DFT results

DFT (PBEsol) predicts that trigonal CoFe (P$\bar{3}$m1) ((10$\bar{1}$0)-plane biaxial strain: -1.5%) (remark: doubtful) has a mean density of states in a window of roughly ±0.4 eV centred on E$_F$ of 1.333 states/eV per atom, a largest on-site spin moment of 1.350 Bohr magnetons, an elastic strain energy of 7.533 meV atom⁻¹ and an avg. in-plane stress (+ = tension) of -7.583 GPa. In the lab, unstrained CoFe (CuZn type, Pm-3m) shows an ordered moment of 3 μB (for Fe, ordered state).
PBE+U gives orthorhombic La$_4$CuCoO$_8$ (Cmmm) a calculated lowest unoccupied minus highest occupied band energy on the Brillouin-zone sampling grid (can exceed the band gap, 0 if smaller than 0.1 eV) of 0.00 eV.
DFT (PBE) gives orthorhombic Al$_2$SeS (Pmn2$_1$) a cell volume per atom of 25.4 Å^3/atom.
DFT (PBEsol) predicts that hexagonal HfTa$_8$AlC$_6$ (P$\bar{6}$m2) has a cell volume per atom of 13.0 Å^3/atom.
DFT (PBE) gives trigonal Ti$_5$Mn$_2$Os$_{21}$ (P$\bar{3}$m1) a magnetic moment per atom of 0.01 μB per atom.
WC predicts that trigonal TiCrAlC (P$\bar{3}$m1) ((0001)-plane biaxial strain: -2%) has a mean density of states in a window of roughly ±0.2 eV centred on E$_F$ of 0.485 states/eV per atom, an elastic strain energy of 10.69 meV atom⁻¹ and an avg. in-plane stress (+ = tension) of -7.183 GPa.
DFT (PBE) gives orthorhombic Ta$_2$O$_5$ (tantalum pentoxide) (Cmmm) ((001)-plane biaxial strain: -0.8%) a calculated E$_g$ of 2.27 eV. In experiments on unstrained Ta2O5 (Amm2), the band gap is 4.0 eV (powder, diffuse reflectance).
DFT (PBEsol) gives tetragonal TlGaSb$_2$ (P4/mmm) a cell volume per atom of 25.8 Å^3/atom.
PET-OMAD-S (machine-learned potential) gives rhombohedral BaPbS$_2$ (R$\bar{3}$m) (under uniaxial strain of -1% in the [11$\bar{2}$0] direction) a cell volume per atom of 28.8 Å^3/atom.
r2SCAN meta-GGA gives Heusler TiNi$_2$In ((001)-plane biaxial strain: +0.75%) a cell volume per atom of 14.1 Å^3/atom.
DFT (PBE) gives monoclinic WP$_2$ (tungsten diphosphide) (C2/m) (pressure: 4.5 GPa) a mean density of states in a window of roughly ±0.2 eV centred on E$_F$ of 0.277 states/eV per atom.
PBE+U gives orthorhombic LuMn$_3$Fe$_4$O$_{12}$ (Immm) a ΔH$_f$ of -2.06 eV/atom.